As measured, AlN (P63mc) has a shear modulus of 131 GPa (ceramic, average over several tests, plate impact tests), a Young's modulus of 350 GPa (hexagonal, ceramic), a C11 of 410 GPa (wurtzite, 300 K), a C12 of 140 GPa, a C13 of 99 GPa (wurtzite, 298 K) and a C33 of 395 GPa (hexagonal, single crystal, 298 K). MACE-MPA-0 (machine-learned potential) gives w-AlN a shear modulus (Hill average) of 107.5 GPa, a Young's modulus (Hill average) of 267.8 GPa, an elastic constant C11 of 360.7 GPa, an elastic constant C12 of 133.0 GPa, an elastic constant C13 of 90.20 GPa and an elastic constant C33 of 262.7 GPa.

In the lab, Si (Fd-3m) shows a shear modulus of 64.1 GPa, a Young's modulus of 160 GPa (298 K), a C11 of 166 GPa (diamond, single crystal, pure), a C12 of 63.9 GPa (diamond cubic, single crystal, 300 K, picosecond acoustics phonon imaging), a C44 of 80 GPa (cubic) and a Poisson's ratio of 0.27 (diamond, single crystal, 300 K). MACE-MPA-0 (machine-learned potential) predicts that c-Si has a shear modulus (Hill average) of 49.18 GPa, a Young's modulus (Hill average) of 124.0 GPa, an elastic constant C11 of 127.3 GPa, an elastic constant C12 of 65.87 GPa, an elastic constant C44 of 67.38 GPa and a Poisson's ratio (Hill average) of 0.261.

PBE predicts that ordered BaHf0.5Zr0.5O3 (space group P4/mmm, tetragonal) has a shear modulus (Hill average) of 95.28 GPa, a Young's modulus (Hill average) of 236.5 GPa, an elastic constant C11 of 299.4 GPa, an elastic constant C12 of 78.91 GPa and an elastic constant C13 of 78.94 GPa.

PET-OMat-S (machine-learned potential) predicts that GaInNAs (space group Pmm2, orthorhombic) has a shear modulus (Hill average) of 27.37 GPa and a Young's modulus (Hill average) of 73.64 GPa.